Simulation summary

PBEsol run on BeCuGaS3 [Cc] finished: m_e* = 0.24 m₀
HSE06 run on InPd6V [P4/mmm, No. 123], pressurized to 2.5 GPa finished: mean density of states in a window of roughly ±0.2 eV centred on E_F = 0.298 states/eV per atom, spin polarization ratio near the Fermi energy = 44.59 %, largest on-site spin moment = 1.415 Bohr magnetons
GFN1-xTB (tight binding) run on SiGe4C3 [I-42m], +3% biaxial strain in the (100) plane finished: theoretical E_g (direct) = 0.447 eV
OFR2 run on C6Mo2Si3Zr [P3m1, No. 156] finished: theoretical electronic band gap = 0.0 eV
LDA run on F [I4/mmm] finished: mean density of states in a window of roughly ±0.2 eV centred on E_F = 0.502 states/eV per atom, average Fermi velocity = 7.284 10⁵ m/s
PBEsol run on tetragonal Si2Y finished: V/N = 19 Å^3/atom; vs experiment: Si2Y (P6/mmm): volume = 17.71 Å³/atom (diffraction)
LAK run on AlAuZr2 [I4/mmm, No. 139] finished: formation energy per atom = -0.4 eV/atom
PBEsol run on L21 AlCo2Nb finished: V/N = 13 Å^3/atom
SOGGA run on F6PdTa [Fm-3m, No. 225], pressurized to 6 GPa finished: theoretical electronic band gap = 0.0 eV
PBEsol run on ordered Sn0.25Si0.75O2 [Immm, No. 71], -2.25% [100] uniaxial strain finished: theoretical E_g (direct) = 3.757 eV
r2SCAN run on TiV5W2 [I4/mmm, No. 139] finished: mean density of states in a window of roughly ±0.2 eV centred on E_F = 1.460 states/eV per atom
vdW-DF run on CoIrTi4 [P4/mmm, No. 123] finished: mean density of states in a window of roughly ±0.2 eV centred on E_F = 0.607 states/eV per atom, spin polarization ratio near the Fermi energy = 3.86 %
r²SCAN+D3(BJ) run on C3H5N9 [P-1, No. 2], pressurized to 1.5 GPa finished: d_max from H to its first coordination shell = 1.091 Å, relative volume change = -7.795 %
PET-OMat-S (machine-learned potential) run on Y4SiGeS2 [Cmmm] (remark: without LO-TO splitting) finished: ω_max(Γ) = 294 cm^-1
r²SCAN+D3(BJ) run on S4Te4V3W [P-6m2, No. 187] finished: D_calc = 6.368 g/cm3, average nearest-neighbour interatomic distance = 2.543 Å, lattice parameter a = 3.348 Å, cell length c = 26.19 Å, average of the 6 shortest interatomic distances from the V site = 2.574 Å
r²SCAN+D3(BJ) run on VBr3 [C2/m], on the lattice of VCl3 finished: average nearest-neighbour interatomic distance = 2.476 Å, average of the 2 shortest interatomic distances from the Br site = 2.480 Å